{"compound": "xenotime YPO4", "space_group": "I41/amd", "method": "an estimate of Ce³⁺'s light (r²SCAN+U ΔSCF and a learned potential's force constants, scaled to measurement)", "estimated photon energy of 5d → 4f emission from trivalent cerium [eV]": 3.82}
{"compound": "Al7BN8", "space_group": "Cm", "system": "interstitial Se", "method": "the study of a defect (r²SCAN, against HSE06's band edges)", "formation energy of the defect with the Fermi level at mid-gap, under growth conditions that favour it [eV]": 5.45, "interstitial E_f at E_F = E_g/2 (elemental chemical potential) [eV]": 5.26}
{"compound": "SnBeCu2S4", "space_group": "I-42m", "method": "an optimally tuned hybrid with spin-orbit coupling", "calculated energy band gap [eV]": 1.28}
{"compound": "ZrTiMo", "space_group": "Imma", "method": "r²SCAN", "elongation of the equilibrium morphology": 1, "ECS flatness": 1.01, "proportion of the equilibrium particle surface occupied by the dominant facet type [%]": 32.6, "mean specific surface energy of the Wulff polyhedron [J/m²]": 2.15, "formation energy of a 5 nm nanoparticle [eV per atom]": 0.242, "sphericity (Wulff construction)": 0.97}